Calculated properties

Task: estimate the HSE06 result for alpha-TeO2 (space group P4_12_12) (under uniaxial strain of -2% in the [001] direction).
Answer: theoretical VBM–CBM gap 4.14 eV
When unstrained TeO2 (P43212) is measured, the band gap is 3.69 eV (powder, 295 K, diffuse reflectance).

Task: estimate the PBEsol result for Mn3Co4Ge (space group P4/mmm) (remark: doubtful: it relaxed to a cell whose proportions differ from the given one's by over 8%).
Answer: V/N 11.2 Å^3/atom

Q: What does BEEF-vdW give for Ni3IrCa2P4 (space group P-4m2) (remark: doubtful: it includes the strain energy of another functional's geometry)?
A: The formation energy is -0.75 eV atom⁻¹.

Q: What does PBEsol give for Co2FeTa2 (space group Immm)?
A: The mass density is 13.35 g/cm³, the mean NN distance is 2.362 Å, the length of lattice vector a is 3.804 Å, the b is 4.749 Å, the unit-cell edge length c is 7.376 Å and the average nearest-neighbor distance at the 15-coordinate Ta site is 2.841 Å.

Task: estimate the HSE06 result for LuBaTe2Cl (space group P4/mmm).
Answer: theoretical lowest direct band-gap energy E_dir 2.063 eV, G_VRH 22.41 GPa, isotropic Young's modulus in the Voigt–Reuss–Hill (VRH) scheme 57.13 GPa, elastic stiffness coefficient c11 88.30 GPa, elastic stiffness coefficient c12 24.37 GPa and elastic stiffness coefficient c13 13.29 GPa

Task: estimate the PBEsol result for Pd3O8 (space group R-3).
Answer: V/N 10.9 Å^3/atom

Task: estimate the SevenNet-0 (machine-learned potential) result for SnAsO4F (space group C2/m) (remark: without LO-TO splitting).
Answer: highest optical phonon frequency at Γ 903 cm-1

Q: What does PBEsol give for MoMg6 (space group Fm-3m)?
A: The V/N is 21.7 Å^3/atom.

Task: estimate the PBEsol result for ZnPt3La2Sb4 (space group P-4m2).
Answer: formation energy -0.80 eV atom⁻¹

Q: What does PET-OMat-S (machine-learned potential) give for In7GaP2As6 (space group Pmm2)?
A: The θD from elastic constants is 253.3 K.

Task: estimate the HSE06 result for Fe2MnPt (space group Fm-3m).
Answer: magnetization M 2.80 μB per atom

Q: What does PBEsol give for CuEuSCl (space group P4/nmm)?
A: The V/N is 19.0 Å^3/atom.

Task: estimate the PBEsol result for Pd2YSb (space group Fm-3m).
Answer: V/N 18.9 Å^3/atom

Task: estimate the PBEsol result for SrHgAs (space group P-6m2).
Answer: lowest optical-branch frequency at the BZ center (negative for an imaginary mode) -49.05 cm-1

Q: What does HSE06+D3 give for In2ZnSe4 (space group R3m) ((0001) in-plane biaxial strain of +2%)?
A: The out-of-plane strain ε⊥ for the (0001) orientation is -1.557 %.

Q: What does r2SCAN give for AlMo2N (space group P6_3/mmc)?
A: The V/N is 12.7 Å^3/atom.

Task: estimate the PBEsol result for Mn6Mo2CrSi3 (space group C2/m).
Answer: V/N 11.4 Å^3/atom

Q: What does HSE06+BSE give for LiH3O2 (space group C2/m) (+1.5% biaxial strain in the (001) plane, other dimensions held)?
A: The exciton binding energy (lowest direct state) is 1.321 eV, the optical gap (lowest bright exciton) is 5.613 eV and the real part of the complex refractive index at 589 nm with excitonic effects is 1.572.
In experiments on unstrained LiH3O2 (monoclinic, C2/m), the refractive index is 1.46 (at 589 nm, least principal value, 298 K).

Task: estimate the PBEsol result for GaCrCu2O4 (space group P-3m1) (↑↑ spin arrangement).
Answer: largest local magnetic moment (spin contribution) 2.814 Bohr magnetons

Q: What does r2SCAN give for Ga2MnV3C2 (space group P-3m1) (P-3m1-ordered, unlike-pair fraction 0%)?
A: The average DOS within approximately ±0.4 eV of the Fermi level is 0.524 states/eV per atom, the spin polarization around the Fermi energy is -9.17 %, the largest local magnetic moment (spin contribution) is 2.675 Bohr magnetons and the energy relative to the P3m1 ordering is -6.233 meV atom⁻¹.

Task: estimate the LDA result for SrSiF6 (space group R-3) (using the SrGeF6 cell parameters) (remark: doubtful: it relaxed to a cell whose proportions differ from the given one's by over 8%).
Answer: average electron effective mass 0.52 m₀

Task: estimate the vdW-DF-cx result for PbBaBr (space group R-3m).
Answer: compression modulus 31 GPa

Q: What does optB86b-vdW give for PuSe2 (space group P4/nmm) (+1.5% biaxial strain in (001), no Poisson relaxation)?
A: The theoretical VBM–CBM gap is 0.00 eV.

Q: What does PBEsol give for Si-V (initial space group P6/mmm)?
A: The V/N is 14.8 Å^3/atom.
Experimentally, Si (Fd-3m) has a volume of 20.02 Å³/atom (diffraction).

Q: What does PET-OMat-S (machine-learned potential) give for CoNi3Ge2 (space group P4mm) (+0.8% biaxial strain in the (001) plane)?
A: The strain energy per atom is 1.245 meV atom⁻¹ and the average in-plane stress (tensile positive) is 1.993 GPa.

Q: What does rVV10 give for Hf3Se2Te4 (space group P-3m1)?
A: The average DOS within approximately ±0.2 eV of the Fermi level is 0.276 states/eV per atom, the G_VRH is 20.01 GPa, the isotropic Young's modulus in the Voigt–Reuss–Hill (VRH) scheme is 49.37 GPa, the elastic stiffness coefficient c11 is 81.10 GPa, the elastic stiffness coefficient c12 is 16.16 GPa and the elastic stiffness coefficient c13 is 13.51 GPa.

Task: estimate the HSE06 result for BiBaK (space group P-62m).
Answer: theoretical VBM–CBM gap 0.75 eV

Task: estimate the GAM result for GdOH (space group R-3m).
Answer: formation energy -1.87 eV atom⁻¹

Task: estimate the PBEsol result for Mo2AgLuO8 (space group P-3m1) (remark: doubtful).
Answer: average electron effective mass 2.09 m₀

Task: estimate the EV93 result for La4SiGeBr4 (space group P2/m).
Answer: theoretical lowest direct band-gap energy E_dir 0.569 eV

Q: What does r2SCAN give for Ga4Ni2LuDy (space group Amm2) (remark: not the ground state)?
A: The V/N is 16.7 Å^3/atom.

Q: What does GLLB-SC give for CSe2 (space group P4_2/mnm) (remark: doubtful)?
A: The orientationally averaged effective hole mass (harmonic average) is 1.048 m₀.